Simulation summary

Compound & Space group & Case & Method & Remark & Result & experiment \\
\hline
hcp Ni & #194 & - & GGA-PBE & - & unit cell dimension a 2.486 Å; unit cell dimension c 4.083 Å; D$_{calc}$ 8.920 g/cc; average nearest-neighbor distance ⟨d$_{NN}$⟩ 2.486 Å; minimum interatomic distance 2.486 Å & a = 2.5, c = 4.09 Å (hexagonal, condensed from nickel vapour); Ni (Fm-3m): density 8.9 g/cm³ (fibre) \\
ordered W$_{0.25}$Mo$_{0.75}$Se$_2$ & #187 & - & r2SCAN+D3(BJ) & - & unit cell dimension a 3.300 Å; unit cell dimension c 26.06 Å & - \\
HfZrTi$_2$O$_8$ & #35 & P$_{\mathrm{O}}$ (site 2 of 4), with 6.25% phosphorus & GGA-PBEsol & - & unit cell dimension a 6.578 Å; lattice parameter b 7.331 Å; unit cell dimension c 6.229 Å; average bond length at the dopant site (3 nearest neighbors) 2.449 Å; volumetric strain based on volume per atom 9.322 % & - \\
RuCoAl2 & P4/mmm & - & GGA-PBEsol & - & unit cell dimension a 2.914 Å; unit cell dimension c 5.793 Å; D$_{calc}$ 7.225 g/cc; average nearest-neighbor distance ⟨d$_{NN}$⟩ 2.505 Å; minimum interatomic distance 2.492 Å & - \\
Ni$_7$Pt & #225 & Al$_{\mathrm{Ni}}$ (next to 12 Ni), 1 of 28 replaced & GGA-PBE & - & unit cell dimension a 7.192 Å; average bond length at the dopant site (12 nearest neighbors) 2.558 Å; volumetric strain based on volume per atom 0.383 % & - \\
PtAl2 & I4/mmm & Cu substituting for Pt, under +1% of biaxial strain in the (001) plane, 1 in 8 & GGA-PBEsol & - & unit cell dimension a 4.211 Å; unit cell dimension c 5.785 Å; average bond length at the dopant site (8 nearest neighbors) 2.516 Å; volumetric strain based on volume per atom -0.674 % & - \\
Y$_3$TiO$_6$ & #189 & P$_{\mathrm{O}}$ (next to 2 Ti), with 8.33% phosphorus & r²SCAN & - & unit cell dimension a 6.930 Å; unit cell dimension c 4.333 Å; average bond length at the dopant site (2 nearest neighbors) 2.297 Å; volumetric strain based on volume per atom 5.319 % & - \\
Zr2VN3 & P-3m1 & Ti substituting for Zr (site 1 of 2), 25% Ti & GGA-PBE & - & unit cell dimension a 3.112 Å; unit cell dimension c 15.10 Å; average bond length at the dopant site (6 nearest neighbors) 2.153 Å; volumetric strain based on volume per atom -4.308 % & - \\
Cu$_2$TlTe$_2$ & #139 & - & GGA-PBEsol & - & unit cell dimension a 3.912 Å; unit cell dimension c 15.31 Å & c = 15.21 Å (single crystal, single-crystal X-ray diffraction) \\
LaSi2TaO8 & I-4m2 & Ge substituting for Si (site 2 of 2), 1 in 6 & GGA-PBE & - & unit cell dimension a 6.948 Å; unit cell dimension c 6.073 Å; average bond length at the dopant site (4 nearest neighbors) 1.780 Å; volumetric strain based on volume per atom 1.165 % & - \\
TiTaNbC$_3$ & #107 & - & GGA-PBEsol & - & unit cell dimension a 3.115 Å; unit cell dimension c 13.19 Å; D$_{calc}$ 9.283 g/cc; average nearest-neighbor distance ⟨d$_{NN}$⟩ 2.163 Å; minimum interatomic distance 2.155 Å & - \\
BaMg$_2$Tl & #225 & Zn$_{\mathrm{Tl}}$, 1 of 8 replaced & r²SCAN & - & unit cell dimension a 7.687 Å; average bond length at the dopant site (8 nearest neighbors) 3.207 Å; volumetric strain based on volume per atom -1.032 % & - \\
SiC & #194 & - & GGA-PBEsol & - & unit cell dimension a 2.852 Å; unit cell dimension c 4.735 Å; D$_{calc}$ 3.992 g/cc; average nearest-neighbor distance ⟨d$_{NN}$⟩ 2.028 Å; minimum interatomic distance 2.028 Å & SiC (phase not stated): density 3.2 g/cm³ (fiber) \\
ordered In$_{1.5}$Ga$_{0.5}$O$_3$ & #146 & Mo$_{\mathrm{In}}$ (site 2 of 3), 1 of 12 replaced & GGA-PBEsol & - & unit cell dimension a 5.393 Å; unit cell dimension c 14.19 Å; average bond length at the dopant site (6 nearest neighbors) 2.083 Å; volumetric strain based on volume per atom -0.246 % & - \\
GaAl$_2$N$_3$ & #186 & Ge$_{\mathrm{Al}}$ (site 2 of 2), 1 of 16 replaced & GGA-PBE & - & unit cell dimension a 3.169 Å; unit cell dimension c 15.38 Å; average bond length at the dopant site (4 nearest neighbors) 1.976 Å; volumetric strain based on volume per atom 1.251 % & - \\
ordered NbS$_{1.5}$Se$_{0.5}$ & #156 & Fe$_{\mathrm{Nb}}$ (next to 6 S), 1 of 8 replaced & PBE+D3(BJ) & doubtful & unit cell dimension a 3.297 Å; unit cell dimension c 12.03 Å; average bond length at the dopant site (6 nearest neighbors) 2.338 Å; volumetric strain based on volume per atom -2.457 % & - \\
SrPd$_2$AsP & #42 & - & GGA-PBEsol & - & unit cell dimension a 6.034 Å; lattice parameter b 6.051 Å; unit cell dimension c 10.01 Å; D$_{calc}$ 7.384 g/cc; average nearest-neighbor distance ⟨d$_{NN}$⟩ 2.585 Å; average nearest-neighbor distance around As (CN = 5) 2.535 Å & - \\
alpha-Si$_3$N$_4$ & - & - & GGA-PBEsol & - & unit cell dimension a 7.795 Å; unit cell dimension c 5.651 Å & a = 7.758, c = 5.623 Å (α, single crystal) \\
ordered AlP$_{0.5}$As$_{0.5}$ & #156 & - & GGA-PBE & - & unit cell dimension a 3.969 Å; unit cell dimension c 6.514 Å & - \\
CdZnO2 & P3m1 & - & GGA-PBEsol & - & unit cell dimension a 3.380 Å; unit cell dimension c 5.636 Å & - \\
ordered W$_{0.5}$Mo$_{0.5}$ & #65 & - & GGA-PBEsol & - & unit cell dimension a 3.138 Å; lattice parameter b 4.444 Å; unit cell dimension c 4.444 Å & - \\
Hf$_3$Nb$_2$Al$_3$ & #193 & Sc$_{\mathrm{Nb}}$, with 12.5% scandium & GGA-PBEsol & - & unit cell dimension a 8.016 Å; unit cell dimension c 5.347 Å; average bond length at the dopant site (8 nearest neighbors) 2.799 Å; volumetric strain based on volume per atom 0.924 % & - \\
Ta$_3$AlC$_2$ & #194 & N$_{\mathrm{C}}$, with 8.33% nitrogen & GGA-PBEsol & - & unit cell dimension a 3.075 Å; unit cell dimension c 19.12 Å; average bond length at the dopant site (6 nearest neighbors) 2.202 Å; volumetric strain based on volume per atom -0.186 % & - \\
GeBi$_2$Te$_4$ & - & isolated sheet & GGA-PBE & - & unit cell dimension a 4.336 Å; vertical height h between the lowest and highest atoms 11.32 Å & - \\
HfWO5 & Pm & Cl substituting for O (site 5 of 5), 1 in 20 & r²SCAN & - & unit cell dimension a 3.845 Å; lattice parameter b 3.771 Å; unit cell dimension c 6.878 Å; ⟨d$_{NN}$⟩ at the dopant site 2.541 Å & - \\
MoNbS2Se2 & P-6m2 & Bi substituting for Se, 1 in 8 & PBE+D3(BJ) & - & unit cell dimension a 3.231 Å; unit cell dimension c 12.83 Å; average bond length at the dopant site (3 nearest neighbors) 3.038 Å; volumetric strain based on volume per atom 1.085 % & - \\
TaVO$_5$ & #31 & - & GGA-PBE & - & unit cell dimension a 3.749 Å; lattice parameter b 3.967 Å; unit cell dimension c 12.46 Å; D$_{calc}$ 5.587 g/cc; average nearest-neighbor distance ⟨d$_{NN}$⟩ 1.786 Å; minimum interatomic distance 1.598 Å & - \\
MoReS3Se & Pmn21 & - & PBE+D3(BJ) & - & unit cell dimension a 3.146 Å; lattice parameter b 5.453 Å; unit cell dimension c 12.32 Å; D$_{calc}$ 7.186 g/cc; average nearest-neighbor distance ⟨d$_{NN}$⟩ 2.407 Å; average spacing between neighboring layers 6.159 Å & - \\
In$_3$GaN$_2$As$_2$ & #35 & - & GGA-PBE & - & unit cell dimension a 7.573 Å; lattice parameter b 7.863 Å; unit cell dimension c 5.554 Å; D$_{calc}$ 5.946 g/cc; average nearest-neighbor distance ⟨d$_{NN}$⟩ 2.236 Å; average nearest-neighbor distance around In (CN = 2) 2.280 Å & - \\
TiCoSi & #189 & Ge$_{\mathrm{Si}}$ (next to 3 Co and 6 Ti), with 11.1% germanium & GGA-PBE & - & unit cell dimension a 6.045 Å; unit cell dimension c 3.711 Å; average bond length at the dopant site (9 nearest neighbors) 2.535 Å; volumetric strain based on volume per atom 0.639 % & - \\
TaSbO5 & Pm & - & LDA & - & unit cell dimension a 3.838 Å; lattice parameter b 3.813 Å; unit cell dimension c 6.691 Å; D$_{calc}$ 6.708 g/cc; average nearest-neighbor distance ⟨d$_{NN}$⟩ 1.913 Å; average nearest-neighbor distance around Ta (CN = 6) 1.982 Å & - \\
hcp In & - & - & r²SCAN & - & unit cell dimension a 3.377 Å; unit cell dimension c 5.370 Å; D$_{calc}$ 7.188 g/cc; average nearest-neighbor distance ⟨d$_{NN}$⟩ 3.318 Å; minimum interatomic distance 3.318 Å & In (A6, I4/mmm): density 7.31 g/cm³ (298 K) \\